DFT results

crystal	symmetry	system	method	remark	calculated minimum direct band gap [eV]	experiment
AlB3N3P	Pmm2	-	r2SCAN+D3(BJ)	-	1.877	-
smithsonite (zinc(II) carbonate)	-	at a pressure of 5 GPa	HSE06@PBE	-	6.963	-
MoZnCa2O6	I4/m	-	r2SCAN meta-GGA	-	2.531	-
wurtzite gallium(III) phosphide	-	-1.6% [0001] uniaxial strain	HSE06@PBE	-	2.000	GaP (P63mc): band gap 2.19 eV (nanostructure, film, 10 K, photoluminescence excitation)
M'-yttrium orthotantalate	-	-	DFT (PBEsol)	-	4.321	YTaO4 (C2/c): band gap 5.0 eV (transmittance)
Al2BN3	P3m1	-	DFT (PBEsol)	-	4.413	-
SnGe2SiO8	P-1	+2% biaxial strain in the (001) plane	vdW-DF-C09	-	1.342	-
titania (TiO2)	P3121	-	revPBE	-	3.570	TiO2 (anatase, I41/amd): smallest direct gap 3.98 eV (experiment quoted from earlier work)
SnSrO2	P4mm	-	DFT (PBE)	-	1.306	-
In2BAlN4	Cm	-	DFT-LDA	-	0.772	-
MoS2	-	sheet, on the lattice of MoSe2	PBE0@PBE	-	2.445	-
ordered Sc0.4In0.4Ga0.2N	R3m	-	DFT (PBEsol)	-	1.403	-
wurtzite aluminium arsenide	P63mc	+1.5% shear, axes [0001] and [11-20]	HSE06@PBE	-	2.496	unstrained AlAs (F-43m): smallest direct gap 3.01 eV (300 K)
ordered Mg0.25Cd0.5Zn0.25O	P3m1	under biaxial strain of -4.5% in the (0001) plane, other dimensions fixed	HSEsol	-	1.213	-
NbLi2SbO6	R3	-	PBE0@PBE	-	5.489	-
MgNaCsSe2	P-4m2	-	DFT (PBEsol)	-	1.619	-
HInO2	Pmn21	-	DFT (PBE)	-	1.754	optical gap 3.7 eV (at an unstated temperature, by diffuse reflectance, on a powder)
ordered BaHf0.5Zr0.25Ti0.25O3	I4mm	-1.5% [100] uniaxial strain	HSE06 hybrid DFT	-	4.253	-
cubic perovskite calcium hafnium oxide	Pm-3m	at a pressure of 6 GPa	HSE06@PBE	-	5.863	-
ordered Hf0.5Zr0.5Se2	-	2D form, in-plane strain: +0.8%, biaxial	HSE06@PBE	-	1.378	-
ordered MoSe0.25Te1.75	P3m1	+0.5% [1-100] uniaxial strain	rev-vdW-DF2	-	0.571	-
indium(II) telluride (InTe)	C2/m	-	PBE+D3(BJ)	doubtful: the gap is so narrow that the bands may be crossed or inverted	0.219	InTe (tetragonal TlSe-type, I4/mcm): band gap 0.4 eV (77 K, scanning tunnelling spectroscopy)
HfAl2BaO6	P4/mmm	-	DFT (PBE)	-	2.565	-
CdSnO2	Pm	at a pressure of 1.5 GPa	r2SCAN meta-GGA	-	1.024	-